Computed values

compound & space group & system & experimental value & theory & mean atomic volume [Å^3/atom] \\
\hline
Zn3CdSb4P4 & P1 & - & - & MACE-MPA-0 (machine-learned potential) & 25 \\
CN$_{3}$Nb$_{4}$ & Pm & - & - & DFT (PBEsol) & 12 \\
Al$_{2}$BaO$_{4}$ & Ama2 & - & Al2BaO4 (P6322): volume = 14.82 Å³/atom (diffraction) & r2SCAN meta-GGA & 15 \\
IMgO$_{6}$Tl & P312 & - & - & DFT (PBEsol) & 12 \\
HfMg$_{2}$O$_{6}$Ti & R3 & +1.5% [0001] uniaxial strain & - & DFT (PBEsol) & 11 \\
MgAg2Se4 & I41/a & - & - & r2SCAN meta-GGA & 22 \\
AlIrMo$_{3}$Ti$_{3}$ & R3 & - & - & rev-vdW-DF2 & 15 \\
Cu$_{2}$LaO$_{4}$Y & P$\bar{3}$m1 & - & - & r²SCAN+D3(BJ) & 17 \\